Simulation summary

Task: estimate the r2SCAN result for Pt at the Ir position (Pt_Ir) in Al3CuIr2Hf3 (space group #157) (1 in 6).
Answer: lattice parameter along the a axis 7.142 Å, c 3.401 Å, average distance from the dopant site to its 9 nearest neighbors 2.761 Å and per-atom volume change ΔV/V_0 0.474 %

Task: estimate the HSE06 result for a film with its surfaces parallel to the (110) planes of ZnIrMg (about 9 Å thick).
Answer: E_vac − E_F 4.32 eV

Q: What does r2SCAN give for Ag6SrF8 (space group #148)?
A: The calculated width of the largest electronic gap close to E_F is 1.103 eV and the calculated energy gap between occupied and unoccupied states is 1.103 eV.

Q: What does HSE06 give for Ag7Al3 (space group Pm) (remark: doubtful)?
A: The density of electronic states g(E) within roughly 0.4 eV on either side of the Fermi level is 0.214 states/eV per atom.

Q: What does LDA give for HgNaCsTe2 (100) (space group #119) (11.9 Å film)?
A: The ionization potential (IP) is 4.39 eV.

Task: estimate the r2SCAN+D3(BJ) result for In substituting for Sn in Hf2ZrSnSe8 (space group P3m1) (1 in 4) (remark: doubtful).
Answer: total magnetization of the cell 0.933 μ_B

Task: estimate the HSE06+D3 result for MgPSe3 (space group R-3).
Answer: volume 24.2 A^3/atom
In the lab, it shows a volume of 23.91 Å³/atom (diffraction).

Task: estimate the HSE06 result for Zn at the Al position (Zn_Al) in Al4Fe2Sc (space group #139) (1 in 16).
Answer: density of electronic states g(E) within roughly 0.4 eV on either side of the Fermi level 0.373 states/eV per atom, spin polarization near the Fermi level -17.78 %, total magnetization of the cell 20.47 μ_B and maximum local spin moment 2.894 μ_B

Q: What does WC give for Al3Ag2 (space group #166)?
A: The density of electronic states g(E) within roughly 0.2 eV on either side of the Fermi level is 0.348 states/eV per atom.

Q: What does HSE06 give for Na at the Hg position (Na_Hg) in HgCuAgGeTe4 (space group #82) (1 in 5)?
A: The calculated width of the largest electronic gap close to E_F is 0.465 eV and the calculated energy gap between occupied and unoccupied states is 0.000 eV.

Task: estimate the PBEsol result for RuTiO3 (space group #11).
Answer: calculated min. direct gap 0.949 eV

Q: What does r2SCAN give for Zn at the Zr position (Zn_Zr) in cubic barium zirconium oxide (1 in 8)?
A: The lattice parameter along the a axis is 4.193 Å, the average distance from the dopant site to its 6 nearest neighbors is 2.104 Å and the per-atom volume change ΔV/V_0 is -0.955 %.

Task: estimate the r2SCAN result for Al7Pd2Hf3 (space group #12).
Answer: density of electronic states g(E) within roughly 0.4 eV on either side of the Fermi level 0.272 states/eV per atom

Q: What does r2SCAN+D3(BJ) give for Cd at the Si position (Cd_Si) in stannite-type ZnCu2SiTe4 (1 in 4)?
A: The calculated width of the largest electronic gap close to E_F is 0.239 eV and the calculated energy gap between occupied and unoccupied states is 0.000 eV.
In the lab, undoped ZnCu2SiTe4 (stannite, I-42m) shows a band gap of 1.47 eV (300 K, direct).

Task: estimate the HSE06 result for FeIn2S4 (iron diindium tetrasulfide) (space group #121).
Answer: magnetization M 0.57 μB/atom

Task: estimate the SevenNet-0 (machine-learned potential) result for Au5Cu3Ni (space group Fmm2).
Answer: isotropic aggregate V_S 1.104 km s⁻¹ and Debye characteristic temperature from elastic data 150.7 K